When FeNi in Pm-3m is calculated with DFT-PBEsol, the ρ_calc is 8.599 g cm⁻³, the average nearest-neighbor distance ⟨dNN⟩ is 2.431 Å, the cell parameter a is 2.807 Å and the smallest separation between any nickel atom and another atom is 2.431 Å. Experiment gives FeNi (tetrataenite, P4/mmm) a density of 8.28 g/cm³.
We ran DFT-r2SCAN on SrGe6N8 in Imm2, no. 44 and found that its ρ_calc is 5.163 g cm⁻³, its average nearest-neighbor distance ⟨dNN⟩ is 1.884 Å, its cell parameter a is 8.282 Å, its unit cell dimension b is 9.705 Å, its c is 5.085 Å and its average Ge-site bond length (first coordination sphere) is 1.849 Å.
When HfTi3Si4 in Pmc2_1, no. 26 is calculated with DFT-PBEsol, the ρ_calc is 5.970 g cm⁻³, the average nearest-neighbor distance ⟨dNN⟩ is 2.485 Å, the cell parameter a is 3.657 Å, the unit cell dimension b is 10.06 Å and the c is 6.570 Å.
When gamma-Ge3N4 (-1.5% biaxial strain in the (001) plane) is calculated with DFT-PBEsol, the ρ_calc is 6.638 g cm⁻³, the average nearest-neighbor distance ⟨dNN⟩ is 1.910 Å, the minimum first-shell distance around N is 1.885 Å, the maximum first-shell bond length around nitrogen is 2.007 Å and the ε⊥ (normal to the (001) plane) is 1.298 %. As measured, unstrained Ge3N4 (γ, spinel, Fd-3m) has a density of 6.57 g/cm³.
When Li4AgInSi2 in R-3m, no. 166 is calculated with DFT-PBEsol, the ρ_calc is 4.268 g cm⁻³, the average nearest-neighbor distance ⟨dNN⟩ is 2.631 Å, the cell parameter a is 4.380 Å, the c is 21.54 Å and the average distance from the Si site to its 14 nearest neighbors is 2.864 Å.
We ran DFT-PBE on pyrite-type RuS2 and found that its ρ_calc is 6.098 g cm⁻³, its average nearest-neighbor distance ⟨dNN⟩ is 2.262 Å, its cell parameter a is 5.646 Å and its average distance from the S site to its 4 nearest neighbors is 2.326 Å. Experiment gives RuS2 (Pa-3) a density of 6.248 g/cm³ (laurite, X-ray density) and a = 5.609 Å.
We ran rev-vdW-DF2 on GeSnO2 in P4/nmm, no. 129 and found that its ρ_calc is 5.780 g cm⁻³, its average nearest-neighbor distance ⟨dNN⟩ is 2.165 Å, its cell parameter a is 3.730 Å, its c is 9.225 Å and its average distance from the Ge site to its 4 nearest neighbors is 2.111 Å.
We ran DFT-PBEsol on Pb2TeS5 in C2/c, no. 15 and found that its ρ_calc is 5.889 g cm⁻³, its average nearest-neighbor distance ⟨dNN⟩ is 2.513 Å, its cell parameter a is 14.51 Å, its unit cell dimension b is 7.025 Å, its c is 9.731 Å and its conventional unit-cell parameter β is 127.0 °.
We ran PBE+D3(BJ) on HfPtS4 in P2/m, no. 10 and found that its ρ_calc is 7.035 g cm⁻³, its average nearest-neighbor distance ⟨dNN⟩ is 2.441 Å, its cell parameter a is 5.634 Å, its unit cell dimension b is 3.590 Å, its c is 5.862 Å and its conventional unit-cell parameter β is 92.31 °.
When Mg4GeSiO8 in F-43m is calculated with DFT-r2SCAN, the ρ_calc is 3.988 g cm⁻³, the average nearest-neighbor distance ⟨dNN⟩ is 1.812 Å, the cell parameter a is 8.158 Å and the average distance from the Ge site to its 4 nearest neighbors is 1.771 Å.
We ran PBE+D3(BJ) on ZnTiO2Cl2 in Pmm2, no. 25 and found that its ρ_calc is 3.584 g cm⁻³, its average nearest-neighbor distance ⟨dNN⟩ is 2.094 Å, its cell parameter a is 3.341 Å, its unit cell dimension b is 3.717 Å, its c is 8.062 Å and its average distance from the Zn site to its 6 nearest neighbors is 2.273 Å.
We ran DFT-PBEsol on InScN2 in P3m1, no. 156 and found that its ρ_calc is 5.386 g cm⁻³, its average nearest-neighbor distance ⟨dNN⟩ is 2.113 Å, its cell parameter a is 3.614 Å, its c is 20.47 Å and its average distance from the Sc site to its 4 nearest neighbors is 2.101 Å.
When AlGa2N3 in Imm2, no. 44 is calculated with DFT-PBEsol, the ρ_calc is 5.215 g cm⁻³ and the average nearest-neighbor distance ⟨dNN⟩ is 1.909 Å.
When SbB5P6 in Amm2, no. 38 is calculated with PBE+D3(BJ), the ρ_calc is 3.083 g cm⁻³, the average nearest-neighbor distance ⟨dNN⟩ is 1.904 Å, the cell parameter a is 6.520 Å, the unit cell dimension b is 3.292 Å, the c is 18.15 Å and the average distance from the Sb site to its 3 nearest neighbors is 2.351 Å.
When TaMo2 in I4/mmm, no. 139 is calculated with DFT-PBEsol, the ρ_calc is 12.93 g cm⁻³, the average nearest-neighbor distance ⟨dNN⟩ is 2.727 Å, the cell parameter a is 3.167 Å, the c is 9.549 Å and the average distance from the Mo site to its 8 nearest neighbors is 2.737 Å.
When rutile-type NiF2 is calculated with DFT-PBE (remark: not the ground state), the ρ_calc is 4.642 g cm⁻³, the average nearest-neighbor distance ⟨dNN⟩ is 2.026 Å, the cell parameter a is 4.707 Å, the c is 3.122 Å and the average distance from the Ni site to its 6 nearest neighbors is 2.031 Å. In the lab, NiF2 (P42/mnm) shows a density of 4.7 g/cm³ (tetragonal) and a = 4.65, c = 3.08 Å (rutile).